Simulation summary

| Formula | Symmetry | System | Functional | Remark | Result | experiment |
|---|---|---|---|---|---|---|
| Ga2B2N3P | P3m1 | - | PBE+D3(BJ) | - | formation energy -0.1 eV/atom | - |
| B2 FeCo | - | - | MACE-MPA-0 (machine-learned potential) | - | bulk modulus 212 GPa | bulk modulus 188 GPa (300 K) |
| ordered Ta0.25Nb0.75As0.5P0.5 | Cm | (001) plane strained biaxially by -2% | revPBE | - | density of states within about 0.2 eV of the Fermi level 0.163 states/eV per atom | - |
| ordered Cd0.5Zn0.5S0.5Se0.5 | R3m | (0001) plane strained biaxially by +0.5% | PBEsol+U | - | energy relative to the unstrained cell 0.336 meV/atom; mean in-plane stress, positive in tension 0.494 GPa | - |
| Ba2MnS3 | P-6 | - | GGA-PBE | doubtful: the gap is so narrow that the bands may be inverted | electron effective mass 0.55 m_e | - |
| B1 sodium iodide | - | - | r2SCAN meta-GGA | - | lattice constant a 6.446 Å; density 3.717 g/cm³; mean distance to the nearest neighbour 3.223 Å; shortest distance from I to its first shell of neighbours 3.223 Å; longest distance from I to its first shell of neighbours 3.223 Å | a = 6.46 Å (300 K), density 3.668 g/cm³ (single crystal) |
| boron nitride | P-6m2 | (0001)-plane biaxial strain: +4.5%, cell clamped out of plane | vdW-DF | without LO-TO splitting | highest zone-center phonon 1117 cm-1 | unstrained BN (hexagonal, AA' stacking, P63/mmc): highest zone-centre phonon 1366 cm⁻¹ (Raman spectroscopy) |
| vanadium pentasulfide | I4/mmm | at 1.5 GPa | GGA-PBE | - | lattice constant a 6.127 Å; lattice constant c 10.68 Å; density 2.171 g/cm³; mean distance to the nearest neighbour 2.190 Å; mean distance from the S site to its 2 nearest neighbours 2.212 Å | V2S5 (phase not stated) at ambient pressure: density 3 g/cm³ (288 to 298 K) |
| cadmium fluoride | - | sheet | PBE+D3 | without LO-TO splitting | highest zone-center phonon 305 cm-1 | - |
| TiCo6Ge6 | P6/mmm | - | CHGNet 0.3.0 (machine-learned potential) | - | volume 13 Å³/atom | - |
| ditungsten carbide | Pbcn | - | GGA-PBEsol | - | lattice constant a 4.709 Å; lattice constant b 6.048 Å; lattice constant c 5.183 Å; density 17.09 g/cm³; mean distance to the nearest neighbour 2.096 Å; shortest distance from C to its first shell of neighbours 2.096 Å | a = 4.719, b = 6.017, c = 5.181 Å (single crystal, single-crystal X-ray diffraction, on the paper's own axes); W2C (hexagonal): density 17.15 g/cm³ (X-ray) |
| ordered In0.75Al0.25N | Pmm2 | - | GGA-PBEsol | - | volume 14 Å³/atom | - |
| ordered Hf0.5Ti0.5Br4 | P2 | - | PET-MAD-S 1.6+D3(BJ) (machine-learned potential) | without LO-TO splitting | highest zone-center phonon 343 cm-1 | - |
| Al4GaB7N12 | P3m1 | - | revPBE | - | calculated smallest direct gap 2.865 eV | - |
| ordered Ge0.75Si0.25 | P3m1 | (0001) plane strained biaxially by -1.5% | Tersoff (force field) | without LO-TO splitting | highest zone-center phonon 443 cm-1 | - |
| titanium orthosilicate | F-43m | - | rigid-ion Morse (force field) | - | bulk modulus 109 GPa | - |
| LaScSi2O7 | C2 | -2% biaxial strain in the (001) plane | GGA-PBE | - | energy relative to the unstrained cell 6.897 meV/atom; mean in-plane stress, positive in tension -4.066 GPa | - |
| In3Al2P2As3 | R3m | - | MACE-MPA-0 (machine-learned potential) | - | lowest optical phonon at the zone centre (negative if imaginary) 34.85 cm⁻¹ | - |
| iron palladium | P6_3/mmc | (0001) plane strained biaxially by +2% | TPSS | - | density of states within about 0.2 eV of the Fermi level 0.841 states/eV per atom; mean Fermi velocity 3.458 10⁵ m/s; spin polarisation near the Fermi level -65.99 %; largest spin moment on one atom 2.930 μB | unstrained FePd (CuAu type, P4/mmm): ordered moment 2.9 μB (for Fe, ordered state) |
| ordered Sn0.25Ge0.75S0.5Se0.5 | Pm | -2.4% [010] uniaxial strain | PBEsol0 | - | calculated band gap 1.8 eV | - |
| ordered Ti0.5Hf0.5O2 | F-43m | (001)-plane biaxial strain: +1%, cell clamped out of plane | PBEsol+D3(BJ)+SOC | - | energy relative to the unstrained cell 3.160 meV/atom; mean in-plane stress, positive in tension 1.852 GPa | - |
| ZrPdSi2 | Pmn2_1 | - | GGA-PBEsol | - | volume 15 Å³/atom | - |
| ordered AlSe0.75S0.25 | Pm | - | PBE+D3(BJ) | without LO-TO splitting | highest zone-center phonon 470 cm-1 | - |
| tungsten diarsenide | C2/m | - | PET-OMat-S (machine-learned potential) | - | volume 17 Å³/atom | - |